Simulation summary

We ran PBE on MnHfO3 (space group R3c, #161) (remark: not the ground state) and found that its largest single-site spin moment (m_max) is 4.324 Bohr magnetons. In experiments on FePO4 (Pnma), the ordered moment is 4.15 μB (for Fe, at 2 K, by neutron diffraction, on a powder). When alpha-iron phosphate (space group P3_121, #152) is calculated with HSE03 (remark: not the ground state), the largest single-site spin moment (m_max) is 3.905 Bohr magnetons. In experiments on unstrained MnBr2 (trigonal, P-3m1), the ordered moment is 5 μB (for Mn, 1.35 K). We ran LDA on MnBr2 (space group C2/m) (+1.6% biaxial strain in the (001) plane) and found that its largest single-site spin moment (m_max) is 4.750 Bohr magnetons. We ran optB86b-vdW on ZrCr2N3 (space group P-3m1, #164) (on the lattice of ZrTi2N3) and found that its largest single-site spin moment (m_max) is 2.517 Bohr magnetons. When Na5AgMn3O6 (space group C2/c) is calculated with PBE+U, the largest single-site spin moment (m_max) is 4.510 Bohr magnetons. When a sheet of Sr2CoO2I2 is calculated with RPBE+U, the largest single-site spin moment (m_max) is 2.692 Bohr magnetons. When PbFe2O4 (space group Cc, #9) is calculated with LDA, the largest single-site spin moment (m_max) is 3.694 Bohr magnetons. In the lab, unstrained La2Mn2O3Se2 (I4/mmm) shows an ordered moment of 4.223 μB (for Mn, 12 K, time-of-flight neutron powder diffraction). When La2Mn2O3Se2 (space group I4/mmm, #139) (-3% uniaxial strain along [100]) is calculated with PBE+U, the largest single-site spin moment (m_max) is 4.516 Bohr magnetons. We ran PBE on zircon-type thulium vanadate (-2% uniaxial strain along [110]) and found that its largest single-site spin moment (m_max) is 1.855 Bohr magnetons, its strain-induced change in total energy is 1.212 meV per atom and its σ_uniaxial (tensile > 0) is -1.367 GPa. When a sheet of Cr4S3OBr4 (+1% biaxial strain in its plane) is calculated with PBE+U, the largest single-site spin moment (m_max) is 3.224 Bohr magnetons. When Ni2CrVO6 (space group P2_1/m, #11) is calculated with PBE+U, the largest single-site spin moment (m_max) is 2.890 Bohr magnetons. When Mo4Mn2B (space group Fd-3m, #227) is calculated with PBE, the largest single-site spin moment (m_max) is 1.560 Bohr magnetons. We ran LDA on MgNiO2 (space group R-3m, #166) and found that its largest single-site spin moment (m_max) is 1.495 Bohr magnetons. We ran HSE06 on a sheet of chromium oxybromide and found that its largest single-site spin moment (m_max) is 2.914 Bohr magnetons. In the lab, Ni (Fm-3m) shows an ordered moment of 0.6 μB (for Ni, reduced to saturation at 0 K), a transverse speed of sound of 3078 m/s (polycrystal, hard) and a Debye temperature of 375 K (fcc, mean value). We ran PBEsol on nickel (space group Fm-3m, #225) and found that its largest single-site spin moment (m_max) is 0.616 Bohr magnetons, its shear sound speed (polycrystalline) is 3.357 km s⁻¹ and its elastic-constant Debye temperature TD is 511.9 K. We ran PBE on Co2Ti4Ge5 (space group Ibam, #72) and found that its largest single-site spin moment (m_max) is 0.000 Bohr magnetons. We ran PBE on CoZn5O6 (space group P3m1) and found that its largest single-site spin moment (m_max) is 2.645 Bohr magnetons. We ran PBE on BaNi5Sb3 (space group Cmcm, #63) and found that its largest single-site spin moment (m_max) is 0.000 Bohr magnetons. We ran r2SCAN on Na2CoGaF7 (space group Imma) and found that its largest single-site spin moment (m_max) is 2.770 Bohr magnetons. When La5Os3FeO16 (space group P-1, #2) is calculated with r2SCAN, the largest single-site spin moment (m_max) is 3.770 Bohr magnetons. We ran PBE+U on Sr2CaMn3O6 (space group Fmmm) and found that its largest single-site spin moment (m_max) is 4.410 Bohr magnetons. When a sheet of CrGaS2Cl2 is calculated with HSE06, the largest single-site spin moment (m_max) is 2.978 Bohr magnetons. When Cr4S3Se3 (space group R3, #146) is calculated with LAK, the largest single-site spin moment (m_max) is 2.981 Bohr magnetons. We ran PW91 on Sr2TiMnO6 (space group P4/mmm, #123) (remark: not the ground state) and found that its largest single-site spin moment (m_max) is 2.643 Bohr magnetons.